{"compound": "SrRhZn", "space_group": "P-6m2", "method": "HSEsol", "calculated band gap [eV]": 0.00}
{"compound": "Mg3Hg2ZnSe6", "space_group": "P3m1", "method": "DSH", "calculated band gap [eV]": 1.51}
{"compound": "Ti2NbSi2", "space_group": "P4/mbm", "system": "+3% [110] uniaxial strain", "method": "HSE12s+SOC", "calculated band gap [eV]": 0.00}
{"compound": "LaCdSi", "space_group": "Cmcm", "method": "rVV10", "calculated band gap [eV]": 0.00}
{"compound": "Sr2TeI2", "space_group": "P-3m1", "system": "(0001) plane strained biaxially by +1%", "method": "B1WC", "calculated band gap [eV]": 3.65}
{"compound": "ordered Cd0.75Hg0.25Se", "space_group": "Cm", "method": "HSE", "calculated band gap [eV]": 1.06}
{"compound": "yttrium monosilicide (YSi)", "space_group": "P2_1/m", "method": "HSE", "calculated band gap [eV]": 0.00, "measured": "YSi (Cmcm): band gap 0 eV (metallic, no gap)"}
{"compound": "ordered PbHf0.5Ti0.5O3", "space_group": "Imm2", "method": "TASK", "calculated band gap [eV]": 2.90}
{"compound": "ordered CoNiGe0.5Si0.5", "space_group": "P4mm", "method": "DFT-LDA", "calculated band gap [eV]": 0.00}
{"compound": "ordered CdS0.25Se0.75", "space_group": "P-4m2", "method": "HSE", "calculated band gap [eV]": 1.62}
{"compound": "Sb2Se2Te", "space_group": "R-3m", "system": "-2% uniaxial strain along [11-20]", "method": "HSE12s+SOC", "calculated band gap [eV]": 0.44}
{"compound": "Sr2BN2Cl", "space_group": "R-3m", "method": "M05", "calculated band gap [eV]": 4.86}
{"compound": "Bi2Te2S", "space_group": "C2/m", "method": "PBE0", "calculated band gap [eV]": 1.30, "measured": "Bi2Te2S (R-3m): band gap 0.22 eV (polycrystal, from the Seebeck coefficient against temperature)"}
{"compound": "YScIn2N4", "space_group": "C2/m", "system": "(001) plane strained biaxially by +2.4%", "method": "DD-PBE0", "calculated band gap [eV]": 2.36}
{"compound": "MgHf2O5", "space_group": "Cmcm", "method": "DD-r2SCANH", "calculated band gap [eV]": 7.76}
{"compound": "Ca2VAsO7", "space_group": "Cm", "system": "+0.5% uniaxial strain along [100]", "method": "GGA-PBEsol", "calculated band gap [eV]": 3.59}
{"compound": "Hf2SnSb3", "space_group": "P-4m2", "system": "biaxially strained by +2.25% in the (100) plane, cell otherwise fixed", "method": "HISS", "calculated band gap [eV]": 0.00}
{"compound": "Ga7N2P2As3", "space_group": "R3m", "system": "biaxially strained by +1.5% in the (0001) plane, cell otherwise fixed", "method": "HSE", "calculated band gap [eV]": 0.00}
{"compound": "Sr2MnSnO6", "space_group": "I4/m", "system": "(001) plane strained biaxially by +2.4%", "method": "DD-r2SCANH", "calculated band gap [eV]": 1.86}
{"compound": "ordered Hg0.5Zn0.5S0.75Te0.25", "space_group": "P3m1", "method": "HSE", "calculated band gap [eV]": 0.00}
{"compound": "Ca4HfGe3O12", "space_group": "P-1", "method": "DD-RSH-CAM", "calculated band gap [eV]": 6.44}
{"compound": "Cs2HfI6", "space_group": "Fm-3m", "method": "HSE", "calculated band gap [eV]": 3.18}
{"compound": "WPtRh", "space_group": "I4mm", "method": "r2SCAN+rVV10", "calculated band gap [eV]": 0.00}
{"compound": "tin(II) telluride (SnTe)", "space_group": "Pnma", "system": "external pressure of 1 GPa", "method": "r2SCAN+rVV10", "remark": "doubtful: the gap is so narrow that the bands may be crossed or inverted", "calculated band gap [eV]": 0.11, "measured": "SnTe (Fm-3m) at ambient pressure: band gap 0.18 eV"}
{"compound": "PdIn2", "space_group": "P4/mmm", "method": "HSE", "calculated band gap [eV]": 0.00}
{"compound": "antimony trifluoride (SbF3)", "space_group": "Cmcm", "method": "evGW0@PBEsol", "calculated band gap [eV]": 6.19, "measured": "SbF3 (Ama2): optical gap 4.3 eV (UV-vis-NIR absorption edge)"}
{"compound": "TiSnPtSe6", "space_group": "Cm", "method": "rVV10", "calculated band gap [eV]": 0.17}
{"compound": "KMnO2", "space_group": "P2/c", "method": "HSE", "calculated band gap [eV]": 3.98}
{"compound": "In4Sb3Bi", "space_group": "P-43m", "method": "revTPSS", "calculated band gap [eV]": 0.00}
{"compound": "α-titanium", "space_group": "P6_3/mmc", "system": "biaxially strained by +1.5% in the (10-10) plane, cell otherwise fixed", "method": "HSE", "calculated band gap [eV]": 0.00, "measured": "unstrained Ti (P63/mmc): band gap 0 eV (a metal, no gap)"}
{"compound": "ordered Sn0.5Ge0.25Si0.25", "space_group": "Fmm2", "method": "DFT-LDA", "calculated band gap [eV]": 0.00}
{"compound": "TiMo2Mn", "space_group": "F-43m", "method": "AM05", "calculated band gap [eV]": 0.00}